Simulation summary

crystal  symmetry  case  method  remark  volume per atom [Å³ per atom]  expt.
Al4InN6Sc  #156  -  GGA-PBEsol  -  12  -
BN2Sc  #187  -  LDA  doubtful: it relaxed to a cell whose proportions differ from the given one's by over 8%  13  -
tin disulfide  #122  -  GGA-PBE  doubtful: it relaxed to a cell whose proportions differ from the given one's by over 8%  31  -
beta-germanium nitride  #176  biaxially strained by -2.4% in the (0001) plane  PET-OMAD-S (machine-learned potential)  -  12  -
InLuN2  #123  -  MACE-MPA-0 (machine-learned potential)  -  13  -
HgMg2STe2  #156  -  PET-OMat-S (machine-learned potential)  -  31  -
Bi3In4P  #38  +1% [010] uniaxial strain  MACE-MPA-0 (machine-learned potential)  -  29  -
Al6As2PSb3  #157  -  r²SCAN  -  26  -
W3Ru3P2  Pm  -  LDA  -  14  -
fcc magnesium  -  -  GGA-PBEsol  -  23  Mg (P63/mmc): volume 23.24 Å³/atom (diffraction)
GaSe  I4/mcm  -1.2% uniaxial strain along [110]  GGA-PBEsol  -  22  unstrained GaSe (P63/mmc): volume 24.13 Å³/atom (diffraction)
α-silicon nitride  #159  biaxially strained by -1.2% in the (0001) plane  SevenNet-0 (machine-learned potential)  -  10  unstrained Si3N4 (P31c): volume 10.49 Å³/atom (diffraction)
MoO8TaV  #8  biaxially strained by -3% in the (100) plane  r²SCAN  -  13  -
CaO2Zn  #156  biaxially strained by -3% in the (11-20) plane  rigid-ion Morse (force field)  -  15  -
Ba2HgO3  #15  -  MACE-MPA-0 (machine-learned potential)  -  21  -
bct Sn  I4/mmm  -  MACE-MPA-0 (machine-learned potential)  -  27  volume 29.51 Å³/atom (diffraction)